Calculated properties

compound, symmetry, system, functional, remark, calculated band gap [eV], expt.
Bi₂WO₆ (bismuth tungstate), C2/m, "-4.5% uniaxial strain along [010], other dimensions held", B1WC, -, 3.09, -
MnAl₆Ge₂, P6̄2m, -, r²SCAN+rVV10, -, 0.00, -
MoZrN₂, P6̄m2, -, GW (G₀W₀@PBE), -, 0.00, -
Ga₂AlBP₃Sb, P3m1, +1.5% biaxial strain in the (0001) plane, r2SCAN, -, 0.00, -
AgSe₂O₅, C2/c, -4.5% biaxial strain in the (001) plane, M06-SX, -, 0.00, -
BiSeBr (bismuth selenobromide), P2₁/m, on the lattice of BiSeI, PBE0, -, 2.57, unstrained BiSeBr (Pnma): optical gap = 1.54 eV (light polarised E perpendicular to c)
LaPtPdIn₂, P4/nmm, +0.75% shear strain between [110] and [001], PBEsol, -, 0.00, -
C₆H₁₁NO₂, P1̄, +1% uniaxial strain along [010], rVV10, doubtful: a label or description may not fit the structure that was computed, 4.71, -
MoP (molybdenum phosphide), P6₃/mmc, -2% biaxial strain in the (0001) plane, PBEsol, -, 0.00, "unstrained MoP (P-6m2): band gap = 0 eV (a metal, no gap)"
COSe, R3m, at 2 GPa, HISS, -, 5.15, -
Cu₂ScInO₄, R3̄m, -, HSE06, -, 1.95, -
C₂H₆Cl₅TaTe, Cmc2₁, +5.4% shear strain between [010] and [001], LDA, -, 1.76, -